According to r2SCAN meta-GGA, trigonal AsIn4N3 [P3m1] (-3.6% uniaxial deformation along [0001]) (remark: doubtful: the k-mesh, or the interpolation on it, may be too coarse) has a shortest distance from In to its first shell of neighbours of 2.144 Å and a longest distance from In to its first shell of neighbours of 2.221 Å.
According to HSE06+D3(BJ), trigonal PtSe2Te2Zr [P3m1] has a lowest optical phonon at the zone centre (negative if imaginary) of 40.33 cm⁻¹.
At the GGA-PBEsol level, monoclinic CuCdGaS3 (copper cadmium gallium sulfide) [Cm] ((001) biaxial strain, ε = -3%) shows an energy relative to the unstrained cell of 11.40 meV/atom and a mean in-plane stress, positive in tension of -3.026 GPa.
At the GGA-PBEsol level, La3In2Ga [P-3m1] (+1.5% uniaxial strain along [11-20]) shows a calculated band gap of 0.00 eV.
Experiment gives unstrained Si (Ia-3) a volume of 18.26 Å³/atom (diffraction). According to PET-MAD-S 1.6 (machine-learned potential), cubic Si [Ia-3] (+2.4% uniaxial deformation along [111]) has a volume of 18.6 Å³ per atom.
According to DFT-LDA, trigonal Pd-Au-Ni-Sn compound PdAuNiSn [P3m1] has a density of states within about 0.2 eV of the Fermi level of 0.477 states/eV per atom and a mean Fermi velocity of 4.809 10⁵ m/s.
At the r2SCAN meta-GGA level, monoclinic KMgCuS2 (potassium magnesium copper sulfide) [P2/c] shows a lattice constant a of 7.121 Å, a lattice constant b of 5.381 Å, a lattice constant c of 6.437 Å, a density of 2.687 g/cm³, a mean distance to the nearest neighbour of 2.430 Å and a β of the conventional cell of 106.8 °.
Experiment gives MgTe (β, wurtzite, P63mc) at ambient pressure a band gap of 3.49 eV (direct). According to DFT-LDA, wurtzite MgTe (at 2 gigapascals) has a calculated band gap of 2.45 eV.